Computed values

HfNiSi2 (P4/mmm, tetragonal) by r2SCAN → volume 14 Å³/atom
TaMoO4 (Cmmm, orthorhombic) by revTPSS (remark: doubtful: it includes the strain energy of another functional's geometry) → formation energy -2.1 eV/atom
AlGa2N3 (Cm, monoclinic) by PBEsol → density 5.213 g/cm³, mean distance to the nearest neighbour 1.912 Å, lattice constant a 5.458 Å, lattice constant b 9.455 Å, lattice constant c 5.458 Å, β of the conventional cell 109.5 °
YSc3Ni4Sb4 (P-43m, cubic), at 12 GPa by HSEsol → calculated smallest direct gap 0.443 eV
NbZr3Si4 (Pmmm, orthorhombic) by PBE → formation energy -0.5 eV/atom
CoNiSi2 (Pmn21, orthorhombic), -1.5% biaxial strain in the (100) plane, other dimensions held by PBE → density of states within about 0.2 eV of the Fermi level 0.333 states/eV per atom, mean in-plane stress, positive in tension -6.447 GPa
MgGeSn4O6 (P4mm, tetragonal), at 6 GPa by rev-vdW-DF2 (remark: doubtful: the gap is so narrow that the bands may be crossed or inverted) → calculated smallest direct gap 1.369 eV
AlCu (P-6m2, hexagonal) by LDA → volume 13 Å³/atom [lab value: AlCu (C2/m): volume = 14.03 Å³/atom (diffraction)]
Ag6InSn (P4/mmm, tetragonal) by PBE (remark: doubtful) → density of states within about 0.2 eV of the Fermi level 0.345 states/eV per atom
BaCr4O8 (R-3) by PBE+U → formation energy -2.3 eV/atom
rhombohedral BaTiO3 (R3m, rhombohedral), -0.8% biaxial strain in the (10-10) plane by PBE → lattice constant c 7.040 Å, density 5.773 g/cm³, mean distance to the nearest neighbour 2.056 Å, shortest distance from O to its first shell of neighbours 1.853 Å, longest distance from O to its first shell of neighbours 1.891 Å, strain normal to the (10-10) plane 0.693 % [lab value: unstrained BaTiO3 (R3m): a = 5.656, c = 6.953 Å (diffraction); unstrained BaTiO3 (tetragonal, P4mm): density = 6.02 g/cm³ (calculated from crystal structure)]
Li4EuPr2Si4 (Immm, orthorhombic) by PBE+U → lattice constant a 4.420 Å, lattice constant b 6.926 Å, lattice constant c 14.86 Å